{"compound": "Na3VB6O13", "space_group": "P212121", "system": "r2SCAN-optimized structure", "method": "HLE17", "calculated smallest direct gap [eV]": 3.50}
{"compound": "monoclinic aluminium molybdate", "method": "BLYP", "calculated smallest direct gap [eV]": 3.65}
{"compound": "epsilon-iron monosilicide", "method": "B3LYP", "calculated smallest direct gap [eV]": 0.69, "experiment": "smallest direct gap = 0.07 eV (cubic FeSi (B20), single crystal, 7 K, spectroscopic ellipsometry)"}
{"compound": "tetragonal thallium monosulfide", "space_group": "I4/mcm", "method": "HSE06, corrected for spin-orbit coupling", "calculated smallest direct gap [eV]": 1.40, "experiment": "TlS (TlS II, α-NaFeO2 type, R-3m): optical gap = 1.0 eV (298 K, high-pressure phase retained at ambient pressure, uncertainty 0.1 eV, optical absorption)"}